compound  symmetry  lab value  method  result
EuGe2-type strontium digermanide  -  a = 4.104, c = 5.165 Å (diffraction)  PBEsol  lattice constant c 5.069 Å
Ti₂InC MAX phase  -  c = 14.06 Å (X-ray diffraction)  r²SCAN  lattice constant c 14.141 Å
iridarsenite (iridium diarsenide)  -  a = 6.055, b = 6.072, c = 6.159 Å (powder, on the paper's own axes)  r²SCAN  lattice constant c 6.191 Å; cell angle β 112.91 degrees
double perovskite tricalcium tungstate  -  -  r²SCAN  lattice constant c 9.694 Å
AlI3  P21/c  -  r²SCAN  lattice constant c 12.267 Å; cell angle β 108.10 degrees
Tl2O  R-3m  a = 3.516, c = 37.84 Å (anti-CdI2 polytype, rhombohedral)  HSE06  lattice constant c 39.813 Å
ZrSeS  P3m1, #156  -  r²SCAN  lattice constant c 6.263 Å
pyrophanite (manganese(II) titanate)  -  a = 5.138, c = 14.282 Å (ilmenite, powder, 300 K, hexagonal setting, joint x-ray and neutron Rietveld refinement)  PBE  lattice constant c 14.322 Å
C14 Laves phase HfMn₂  -  a = 4.995, c = 8.213 Å (MgZn2 type, X-ray powder diffraction)  r²SCAN  lattice constant c 8.261 Å
D022 vanadium trialuminide  -  a = 3.78, c = 8.33 Å (D0_22)  PBE  lattice constant c 8.311 Å
calcite-type zinc(II) carbonate  -  a = 4.66, c = 14.99 Å (smithsonite)  r²SCAN  lattice constant c 14.963 Å
potassium tetrahydroborate  P4₂/nmc, #137  a = 4.684, c = 6.571 Å (diffraction)  PBEsol  lattice constant c 6.517 Å
Li2EuGeS4  I-42m  a = 6.545, c = 7.696 Å  PBEsol  lattice constant c 7.460 Å
hexagonal Mn₅Si₃  -  a = 6.91, c = 4.81 Å (hexagonal D8_8, 300 K)  r²SCAN  lattice constant c 4.825 Å